Compound  Space group  System  Functional  Remark  Result  observed
Cu<sub>2</sub>InAlS<sub>4</sub>  No. 82  -  r2SCAN  -  volumetric mass density 4.18 g/cc; formation energy with respect to competing phases 5 meV atom⁻¹; E<sub>coh</sub> 3.99 eV atom⁻¹  -
Zr<sub>3</sub>SiN  No. 63  -  r2SCAN  -  magnetic moment per atom 0.0 μB per atom  -
InMo<sub>3</sub>S<sub>3</sub>  No. 176  -  r2SCAN+rVV10  -  formation energy -0.6 eV atom⁻¹  -
SbAs3Se6  P21/m  -  r2SCAN+rVV10  -  magnetic moment per atom 0.0 μB per atom  -
zinc-blende magnesium telluride  -  -  HSE06  -  computed E<sub>g</sub> (direct) 3.33 eV; computed band gap with SOC 3.04 eV  band gap 3.4 eV (zincblende, direct, low temperature)
SrCa<sub>4</sub>O<sub>5</sub>  No. 12  Na-on-Ca substitution (Na<sub>Ca</sub>)  the study of a defect in DD-RSH-CAM (with r2SCAN's lattice and size correction)  -  DD-RSH-CAM donor ionization energy 6.10 eV; DD-RSH-CAM acceptor ionisation energy of the defect, measured from the valence band edge 1.73 eV; deepest defect level from the nearest band edge (DD-RSH-CAM) 1.73 eV  -
Sc4Se3S  Cmmm  -  r2SCAN  -  elongation of the Wulff polyhedron 1.01; ECS flatness 1.007; percentage of total facet area from the dominant form in the equilibrium morphology 67 %; ⟨γ⟩_Wulff 0.54 J/m²; E<sub>form</sub> (5 nm NP) -1.792 eV atom⁻¹; sphericity of the equilibrium crystal shape 0.81  -
rock-salt barium sulfide  No. 225  -  HSE06  -  cell volume per atom 33 Å³ per atom  volume 32.58 Å³/atom (diffraction)
HgBeSe<sub>2</sub>  No. 122  -  r2SCAN+rVV10  -  formation energy -0.6 eV atom⁻¹  -
Nb<sub>7</sub>Ga<sub>24</sub>Pb(112) surface  No. 123  -  r2SCAN  perhaps lowered by a distortion  surface energy σ 1.0 J/m²  -
Ba<sub>2</sub>CuWO<sub>6</sub>  No. 139  neutral vacant O site (Va<sub>O</sub>)  r2SCAN  -  M<sub>tot</sub>(with vacancy) − M<sub>tot</sub>(pristine) 0.77 μ_B  -
GaAl<sub>2</sub>P<sub>3</sub>(010) surface  No. 9  -  r2SCAN+rVV10  -  electron affinity χ from a semilocal functional 3.95 eV; semilocal ionisation potential IP = E<sub>vac</sub> − E<sub>V</sub> 5.81 eV  -
Ca<sub>3</sub>Mn<sub>2</sub>O<sub>7</sub>  No. 139  -  r2SCAN  -  volumetric mass density 4.31 g/cc; formation energy with respect to competing phases 18 meV atom⁻¹; E<sub>coh</sub> 5.44 eV atom⁻¹  -
hexagonal tungsten carbide(11-20) surface  -  -  r2SCAN  -  surface energy σ 4.0 J/m²  WC (P-6m2): mean surface energy 2.8 J/m²
SnGeO<sub>4</sub>  No. 113  -  r2SCAN  -  rigidity modulus 118 GPa; E 301 GPa  -
GaTi<sub>8</sub>N<sub>4</sub>  No. 87  -  r2SCAN  -  rigidity modulus 74 GPa; E 196 GPa  -
Sr<sub>2</sub>Pd<sub>2</sub>Sn  No. 43  -  r2SCAN+rVV10  -  cell volume per atom 25 Å³ per atom  -
orthorhombic MnCoSi  -  -  r2SCAN, from the Fermi surface  -  average plasma frequency ω<sub>p</sub> 2.98 eV  -
W<sub>2</sub>O<sub>2</sub>(PO<sub>4</sub>)(P<sub>2</sub>O<sub>7</sub>)  No. 14  -  r2SCAN+U  -  rigidity modulus 21 GPa; E 55 GPa  -
Zn<sub>16</sub>Hf<sub>7</sub>OsO<sub>32</sub>  No. 12  -  r2SCANh  -  formation energy -2.4 eV atom⁻¹  -
LiLa(CN<sub>2</sub>)<sub>2</sub>  No. 11  -  r2SCAN+rVV10  -  minimum eigenvalue of the hole effective-mass tensor 0.63 m_0; maximum eigenvalue of the hole effective-mass tensor 2.06 m_0; magnitude of the exchange splitting of the valence band edge 0.00 eV; splitting between the top two valence bands at the VBM 0.27 eV  -
Cs<sub>3</sub>(CO<sub>3</sub>)Cl  No. 62  -  HSE06  -  computed E<sub>g</sub> (direct) 4.42 eV; computed band gap with SOC 4.42 eV  -
Cu13Ge2  P-1  -  PBEsol  -  bulk modulus B 156 GPa  -
Pd<sub>3</sub>Se<sub>4</sub>  No. 166  -  vdW-DF-cx  -  cell volume per atom 19 Å³ per atom  -